Simulation summary

Formula; Space group; System; Theory; Remark; Result; observed
Ni2GeSi; Pmn21; -; LDA; -; DOS near E_F (about ±0.2 eV) 0.292 states/eV per atom; -
SnSi3 (11-20) surface; P3m1, No. 156; hydrogen-terminated film, 6.0 Å thick; HSEsol; -; valence band maximum below the vacuum level 5.54 eV; -
Sb4SSe3I4; Pm, No. 6; neutral missing Sb atom (v_Sb) (site 2 of 4), 24-atom cell, chemical potentials of the pure elements; vdW-DF-cx; doubtful: it includes the strain energy of another functional's geometry; formation energy 2.72 eV; -
S-phase Al2CuMg (001) surface; -; 14.2 Å thick film; LDA; doubtful: it includes the strain energy of another functional's geometry; surface energy γ 1.61 J/m2; -
MoWSi4 (100) surface; C2/m, No. 12; 7.8 Å thick film; GGA-PBEsol; -; "mean nearest-neighbor separation 2.536 angstrom; separation of the film's two opposite outermost atomic planes 6.316 angstrom; shortest nearest-neighbor distance 2.526 angstrom"; -
NiPdGe; P4/nmm, No. 129; -; SCAN; -; DOS near E_F (about ±0.4 eV) 0.190 states/eV per atom; -
PbZnPdRu; P4mm, No. 99; -; GGA-PBEsol; -; E_form 0.03 eV/atom; -
Pb2HfTiO6; P4/mmm; -; GGA-PBEsol; -; "mass per unit volume 9.469 g cm⁻³; mean nearest-neighbor separation 2.143 angstrom; a 5.658 angstrom; lattice parameter c 4.036 angstrom; average bond length from Pb to its 12 closest atoms 2.838 angstrom"; -
B3Sb2As; Imm2; -; LDA; -; calculated lowest direct bandgap 1.330 eV; -
W6Ti; Fmmm, No. 69; -; PW91; -; DOS near E_F (about ±0.4 eV) 0.618 states/eV per atom; -
Si13C3; Pm, No. 6; Sb-for-Si substitution (Sb_Si) (site 11 of 13), Sb doping level: 3.85%; GGA-PBE; -; DOS near E_F (about ±0.4 eV) 0.161 states/eV per atom; -
Cu2CeGe2; I4/mmm, No. 139; -; GGA-PBE; -; E_form -0.50 eV/atom; -
PtSrAs (11-20) surface; P63/mmc, No. 194; 4.2 Å thick film; RPBE; -; DOS near E_F (about ±0.4 eV) 0.567 states/eV per atom; -
Ge5Si9; P1, No. 1; neutral missing Si atom (v_Si) (site 6 of 9), germanium-rich, 28 atoms/cell; GGA-PBE; -; formation energy 2.77 eV; -
Ga2NP; R3m; (11-20) surface, 5.3 Å film; r²SCAN; -; conduction band minimum below the vacuum level 4.43 eV; -
SnPb4Se4Te; R3m, No. 160; -; SevenNet-0 (machine-learned potential); -; E_form -0.52 eV/atom; -
Fe2GdGe2 (100) surface; I4/mmm, No. 139; 4.0 Å thick film; GGA-PBEsol; -; "DOS near E_F (about ±0.2 eV) 0.846 states/eV per atom; spin polarisation of the electronic states near the Fermi level -31.60 %; maximum local spin moment 6.633 μB"; -
D019 AlTi3; -; Hf-for-Ti substitution (Hf_Ti), (0001)-oriented, in-plane biaxial strain of -2.25%, 1 of 18 sites doped; MACE-MPA-0 (machine-learned potential); -; substitution energy 0.51 eV; -
RuNiAl2; P4/mmm; (110) surface, 8.4 Å film; GGA-PBE; -; work function φ 4.80 eV; -
wurtzite CuH (10-10) surface; -; 9.8 Å thick film; GGA-PBEsol; -; valence band maximum below the vacuum level 4.38 eV; -
WMo2C3; P-6m2; V substituting for W, 1 in 4; LDA; -; DOS near E_F (about ±0.4 eV) 0.256 states/eV per atom; -
CoRh; P-6m2, No. 187; with +2% equibiaxial strain applied parallel to (0001); GGA-PBEsol; -; "DOS near E_F (about ±0.4 eV) 1.240 states/eV per atom; spin polarisation of the electronic states near the Fermi level -8.05 %; maximum local spin moment 1.929 μB"; -
Au (110) surface; -; 13.2 Å thick film; GGA-PBE; -; work function φ 4.97 eV; work function 5.2 eV (fcc, single crystal, (110) face)
Ti4CN3; P-3m1, No. 164; neutral missing N atom (v_N) (site 2 of 2), 32-atom cell, chemical potentials of the pure elements; RPBE; doubtful: it includes the strain energy of another functional's geometry; formation energy 2.69 eV; -
Al5Cu3Ni2; Cm, No. 8; -; PW91; doubtful: it includes the strain energy of another functional's geometry; E_form -0.35 eV/atom; -
GaIn3Se4; P3m1, No. 156; neutral missing Ga atom (v_Ga), 32-atom cell, chemical potentials of the pure elements; PBE+D3(BJ); -; formation energy 2.21 eV; -
Sc4YN5; Immm, No. 71; neutral Y-on-Sc antisite defect (Y_Sc) (site 1 of 2), 30-atom cell, chemical potentials of the pure elements; PET-OMAD-S (machine-learned potential); -; formation energy 0.68 eV; -
Ca2Ir2SO5; Cm; -; GGA-PBE; -; "DOS near E_F (about ±0.4 eV) 0.459 states/eV per atom; spin polarisation of the electronic states near the Fermi level -21.08 %; maximum local spin moment 0.532 μB; mixing enthalpy with respect to Cmcm CaIrO3 and Cmcm CaIrS3 89.78 meV/atom"; -
Ag4In; P-6m2; neutral Ag vacancy (site 5 of 5), 40-atom cell; GGA-PBEsol; -; "mean outward relaxation of the nearest neighbours around the defect -0.029 angstrom; maximum atomic displacement in the host lattice 0.059 angstrom"; -
BaPd2SbBi; Pmm2; -; SevenNet-0 (machine-learned potential); -; E_form -0.74 eV/atom; -
TiNbCN; I-4m2, No. 119; -; r²SCAN; -; "DOS near E_F (about ±0.4 eV) 0.330 states/eV per atom; mixing enthalpy with respect to P4/mmm NbTiN2 and P4/mmm NbTiC2 -38.55 meV/atom"; -
GaInO3; R3c, No. 161; -; PBEsol+D3(BJ); -; volume per atom 11.0 Å3/atom; GaInO3 (P63/mmc): volume 11.42 Å³/atom (diffraction)